First-principles data

compound & symmetry & case & theory & remark & result & experimental value \\
\hline
monoclinic AuInO6P2 & C2 & - & MACE-MPA-0+D3(BJ) (machine-learned potential) & without LO-TO splitting & highest-frequency Γ mode without LO–TO splitting 1017 cm-1 & - \\
orthorhombic FeNiPtTi & Pmmm & on the lattice of MnFePtNi & r²SCAN+rVV10 & doubtful & DOS within ~0.2 eV of E_F 0.468 states/eV per atom; average Fermi velocity 3.206 10⁵ m/s; spin polarization near the Fermi level -85.10 %; largest local magnetic moment (spin contribution) 2.616 μB & - \\
α-KHF2 & I4/mcm & - & LDA & - & computed energy band gap 6.8 eV & - \\
4H-CSi & P63mc & - & Tersoff (force field) & - & cell volume per atom 10 Å3/atom & CSi (24-layer polytype, R3m): volume 10.37 Å³/atom (diffraction) \\
GaInSeTe & - & nanosheet & r2SCAN & doubtful & ionization potential 5.7 eV & - \\
orthorhombic Co7Fe3 & Amm2 & +2% biaxial strain in the (001) plane, other dimensions held & PBEsol & - & DOS within ~0.2 eV of E_F 1.204 states/eV per atom; spin polarization near the Fermi level -63.23 %; largest local magnetic moment (spin contribution) 2.438 μB; half-trace of the in-plane stress tensor (compression negative) 8.540 GPa & - \\
orthorhombic NbSn2 & Fddd & +2.4% uniaxial strain along [001] & r2SCAN & - & DOS within ~0.4 eV of E_F 0.489 states/eV per atom & - \\
monoclinic Ga2MgS2Se2 & C2 & +1.5% biaxial strain in the (001) plane & PBEsol & - & hole eff. mass (directional harmonic avg.) 0.496 m0; total energy per atom referenced to zero strain 2.346 meV atom⁻¹; half-trace of the in-plane stress tensor (compression negative) 1.158 GPa & - \\
CaF2 & Pmc21 & - & GW (G0W0@PBE) & - & computed direct band gap 10.59 eV & CaF2 (Fm-3m): smallest direct gap 12.1 eV (far-UV reflectance) \\
triclinic GeHfN4O2Si2 & P1 & - & HSE06 & - & computed direct band gap 4.951 eV & - \\
FeCo3S8 & R-3 & - & LAK & - & computed energy band gap 0.0 eV & - \\
cubic Al2LaO6Y & Fm-3m & - & PBEsol & - & hole eff. mass (directional harmonic avg.) 0.783 m0 & - \\
trigonal Ag2InSn & P3m1 & -0.8% biaxial strain in the (0001) plane & PBEsol & - & cell parameter a 3.118 Å; c 19.76 Å; volumetric mass density 8.971 g/cm3; mean distance to the closest neighbouring atom 2.942 Å; minimum first-shell distance around Sn 2.986 Å; distance from tin to the furthest atom in its first coordination sphere 3.493 Å & - \\
W2S3Se & - & sheet & r2SCAN & doubtful & EA 3.9 eV & - \\
fcc Au & - & - & PBEsol & - & DOS within ~0.2 eV of E_F 0.281 states/eV per atom; average Fermi velocity 13.44 10⁵ m/s; Voigt–Reuss–Hill shear modulus 24.44 GPa; Hill-averaged Young's modulus 70.06 GPa; isotropic Poisson ratio (VRH) 0.434; aggregate compressional wave velocity V_P 3.290 km s⁻¹ & shear modulus 27 GPa, Young's modulus 79 GPa (fcc), Poisson's ratio 0.42 (fcc), longitudinal speed of sound 3240 m/s (293 K, hard-drawn) \\
rhombohedral ordered Mg0.8Cd0.2Te & R3m & - & MACE-MPA-0 (machine-learned potential) & without LO-TO splitting & highest-frequency Γ mode without LO–TO splitting 249 cm-1 & - \\